First-principles data

(11-20) Ge<sub>2</sub>SiC surface (space group P3m1), film 5.3 angstroms in thickness | PBEsol | DOS near E<sub>F</sub> (about ±0.2 eV) 0.632 states/eV per atom
(1 1 0) FeTaSc surface (space group Fmmm), film 4.5 angstroms in thickness | PBE (remark: doubtful: it includes the strain energy of another functional's geometry) | specific surface energy 2.0 J m-2
3C-carborundum | MACE-MPA-0 (machine-learned potential) | volume 11 Å3/atom; vs experiment: volume 10.35 Å³/atom (diffraction)
(0 1 0) β-NbNO surface, film 5.0 angstroms in thickness | PBEsol | mean nearest-neighbour (NN) spacing 1.904 angstrom | film thickness (nucleus to nucleus) 3.945 angstrom | minimum nearest-neighbour distance 1.851 angstrom
As$_{2}$Br$_{2}$HfZr (space group P2/m, no. 10), two-dimensional crystal, 2-layer stack | PBE+D3(BJ) | DOS near E<sub>F</sub> (about ±0.2 eV) 0.243 states/eV per atom
Al<sub>5</sub>GaP<sub>3</sub>As<sub>3</sub> (space group P3m1), O<sub>P</sub> defect (site 1 of 3), 1 out of 9 | PBEsol (remark: doubtful: the cells may be in different spin or electronic states, so their differences needn't come from the stated change) | calculated largest eigenvalue gap in the neighborhood of the Fermi level 0.307 eV
Fe<sub>5</sub>Mn (space group C2/m) | SevenNet-0 (machine-learned potential) | lowest optical phonon frequency at Γ (imaginary shown as negative) 80.67 cm⁻¹
hafnium disulphide, neutral v<sub>Hf</sub> defect in a sheet, 36-atom simulation cell | HSE06@PBE | electron affinity (EA) 4.7 eV